Calculated properties

compound  space group  method  mean atomic volume [A^3/atom]  measured
Ba3P3O10Cl  Pca21  LAK  17  volume = 16.64 Å³/atom (293 K, diffraction)